GaInSe₃ [#9], (010) face, 17.9 Å thin film
functional: HSE06
surface energy σ: 0.3 J/m²

Hf2NiZnN [P4/nmm], (100) surface, 10.2 Å film
functional: PBEsol
average DOS within approximately ±0.2 eV of the Fermi level: 0.530 states/eV per atom

Mo₃W₂S₉Se [#8], isolated sheet, layer count 1
functional: rVV10
electron effective mass: 0.45 m_0

Ca3LaSn12 [P4/mmm], neutral La-on-Ca antisite (site 1 of 2), 32-atom cell, from the pure elements
functional: PBEsol
E_form: -0.7 eV

In₂AsSb [#26], (110) face, 15.4 Å thin film
functional: r²SCAN
surface energy σ: 0.4 J/m²

AlAu₂Ca [#166], (112̄0) face, 6.7 Å thin film
functional: HSEsol
work function φ: 3.2 eV

A15 PtV₃ [#223], Al(Pt), 25% Al doping
functional: r²SCAN
average DOS within approximately ±0.4 eV of the Fermi level: 0.994 states/eV per atom

VZrSe₄ [#10], isolated sheet, layer count 1
functional: r2SCAN+D3(BJ)
magnetization M: 0.2 μB per atom

CdAu₄Sb₃ [#65]
functional: SOGGA
average DOS within approximately ±0.4 eV of the Fermi level: 0.469 states/eV per atom

lithium peroxide [#136]
functional: DD-r2SCANH
calculated energy gap: 8.1 eV
observed: LiO (P63/mmc): optical gap 3.0 eV (powder, 295 K, UV/Vis diffuse reflectance)

Ti₂Ba₂O₅ [#123], Tiᵢ⁰, 36-atom supercell, referenced to the pure elements
functional: optB88-vdW
remark: doubtful: it includes the strain energy of another functional's geometry
E_form: 4.3 eV

MoPt2 [Immm], (110) surface, 13.5 Å film
functional: LDA
remark: doubtful: it includes the strain energy of another functional's geometry
surface energy σ: 2.5 J/m²

ScOI [C2/m], sheet, 1 layer
functional: HSE06+D3
average nearest-neighbor distance: 2.406 angstrom
thickness between the outermost atoms: 6.449 angstrom
length of lattice vector a: 3.855 angstrom
unit cell dimension b: 7.195 angstrom

HgSbAs [#156], (112̄0) face, 9.9 Å thin film
functional: PBEsol
VBM depth below vacuum: 4.2 eV

Co2C [Pnnm], Bi substituting for Co, 1 in 16
functional: SOGGA
average DOS within approximately ±0.4 eV of the Fermi level: 0.934 states/eV per atom

hexagonal close-packed ruthenium, Be(Ru), 1 in every 36 substituted
functional: r²SCAN
length of lattice vector a: 2.696 angstrom
cell length c: 4.260 angstrom
average nearest-neighbor distance at the 12-coordinate dopant site: 2.668 angstrom
volume change per atom: -0.581 %